Within HSE06 hybrid DFT, LiCa$_2$AgCl$_6$ (R3) (-1% biaxial strain parallel to (0001)) is found to have an a of 6.754 Å, a unit-cell parameter c of 18.81 Å, a ρ of 2.732 g cm⁻³, an average nearest-neighbor distance of 2.622 Å, a shortest Cl–neighbor distance in the first coordination shell of 2.527 Å and a distance from chlorine to the furthest atom in its first coordination sphere of 2.959 Å.

Within r2SCAN meta-GGA, Ru9Ni (P-6m2) (-1.2% biaxial strain in the (0001) plane) is found to have an a of 2.667 Å, a unit-cell parameter c of 21.23 Å, a ρ of 12.29 g cm⁻³, an average nearest-neighbor distance of 2.613 Å, a shortest Ni–neighbor distance in the first coordination shell of 2.565 Å and a distance from nickel to the furthest atom in its first coordination sphere of 2.667 Å.

WNb2Ge2Si4 (C2/m) (+3% uniaxial strain along [001]) was studied in r2SCAN meta-GGA, where its a equals 12.93 Å, its cell length b equals 3.269 Å, its unit-cell parameter c equals 8.392 Å, its ρ equals 7.710 g cm⁻³, its average nearest-neighbor distance equals 2.661 Å and its shortest W–neighbor distance in the first coordination shell equals 2.663 Å.

Within r2SCAN meta-GGA, IrCoNi$_2$Al$_4$ (Pmm2) is found to have an a of 2.880 Å, a cell length b of 4.108 Å, a unit-cell parameter c of 8.208 Å, a ρ of 8.147 g cm⁻³ and an average nearest-neighbor distance of 2.475 Å.

Within DFT (PBEsol), Co5Pd4Ni (P3m1) (-2% uniaxial strain along [1-100]) is found to have an a of 2.580 Å, a unit-cell parameter c of 20.86 Å, a ρ of 10.61 g cm⁻³, an average nearest-neighbor distance of 2.496 Å, a shortest Ni–neighbor distance in the first coordination shell of 2.428 Å and a distance from nickel to the furthest atom in its first coordination sphere of 2.636 Å.

Ba3Ag3AuIn2 (Cm) (-1% biaxial strain in the (100) plane) was studied in r2SCAN meta-GGA, where its a equals 12.33 Å, its cell length b equals 4.933 Å, its unit-cell parameter c equals 9.492 Å, its ρ equals 7.149 g cm⁻³, its average nearest-neighbor distance equals 3.026 Å and its shortest Ag–neighbor distance in the first coordination shell equals 2.814 Å.

Within HSE06 hybrid DFT, BeAs$_2$ (C2/c) (under 4 GPa) is found to have an a of 10.49 Å, a cell length b of 10.49 Å, a unit-cell parameter c of 8.229 Å, a ρ of 4.917 g cm⁻³, an average nearest-neighbor distance of 2.191 Å and a shortest Be–neighbor distance in the first coordination shell of 2.167 Å.

CrSCl (Pmmn) (-0.5% biaxial strain parallel to (001)) was studied in rev-vdW-DF2, where its a equals 3.410 Å, its cell length b equals 4.705 Å, its unit-cell parameter c equals 7.360 Å, its ρ equals 3.362 g cm⁻³, its average nearest-neighbor distance equals 2.361 Å and its shortest Cl–neighbor distance in the first coordination shell equals 2.358 Å.

Within rev-vdW-DF2, Pb₂Sn₂TeSSe₂ (#8) is found to have an a of 14.87 Å, a cell length b of 4.305 Å, a unit-cell parameter c of 8.807 Å, a ρ of 7.046 g cm⁻³, an average nearest-neighbor distance of 2.800 Å and a conventional unit-cell parameter β of 125.9 degrees.

Within DFT (PBEsol), CoCu (P-3m1) (under 15 GPa) is found to have an a of 2.425 Å, a unit-cell parameter c of 11.96 Å, a ρ of 10.01 g cm⁻³, an average nearest-neighbor distance of 2.403 Å, a shortest Co–neighbor distance in the first coordination shell of 2.381 Å and a distance from cobalt to the furthest atom in its first coordination sphere of 2.462 Å.

Within r2SCAN meta-GGA, MgPb$_3$Sn$_2$S$_6$ (P3m1) is found to have an a of 4.084 Å, a unit-cell parameter c of 20.29 Å, a ρ of 6.095 g cm⁻³, an average nearest-neighbor distance of 2.872 Å, a shortest S–neighbor distance in the first coordination shell of 2.719 Å and a distance from sulfur to the furthest atom in its first coordination sphere of 2.993 Å.

KNbO$_3$ (Amm2) was studied in HSE06 hybrid DFT, where its a equals 3.945 Å, its cell length b equals 5.714 Å, its unit-cell parameter c equals 5.747 Å, its ρ equals 4.614 g cm⁻³, its average nearest-neighbor distance equals 2.056 Å and its shortest Nb–neighbor distance in the first coordination shell equals 1.853 Å. In experiments on KNbO3 (Amm2), a = 3.971, b = 5.697, c = 5.72 Å (diffraction, on the paper's own axes) and the density is 4.64 g/cm³ (rhombic).